Bi$_3$O$_2$S$_2$I (space group P4nc); r2SCAN+D4; calculated energy band gap: 1.4 eV
AgZn$_2$InTe$_4$ (space group I-42m); HSE06+D3; calculated energy band gap: 1.7 eV
LiZn2InTe4 (space group P2221); hybrid DFT (HSE06); calculated energy band gap: 1.9 eV
CuScS$_2$ (space group C2/m); hybrid DFT (HSE06); calculated energy band gap: 2.0 eV; vs experiment: CuScS2 (P3m1): band gap 2.05 eV (powder, diffuse reflection spectroscopy)
chalcopyrite CuGaSe2 (space group I-42d); DD-r2SCANH with spin-orbit coupling; calculated energy band gap: 1.2 eV; vs experiment: band gap 1.7 eV (chalcopyrite)
Cs2GeTeSe2 (space group C2/m); an optimally tuned hybrid with spin-orbit coupling; calculated energy band gap: 2.3 eV
LiBaMgSiN3 (space group C2/m); r2SCAN+rVV10; calculated energy band gap: 2.8 eV
CsK$_3$Ba$_8$O$_{10}$ (space group P-3m1); hybrid DFT (HSE06); calculated energy band gap: 2.1 eV
NaB$_4$P$_5$ (space group P-4m2); hybrid DFT (HSE06); calculated energy band gap: 2.1 eV
Sc$_3$Hf$_6$Co$_8$ (space group P4/m); DFT (r2SCAN); calculated energy band gap: 0.0 eV
NdTmO2Te (space group I4mm); hybrid DFT (HSE06) (remark: 4f levels left out); calculated energy band gap: 1.9 eV
Sr$_6$Cr$_2$Ge$_3$WO$_{18}$ (space group P-3m1); hybrid DFT (HSE06); calculated energy band gap: 3.0 eV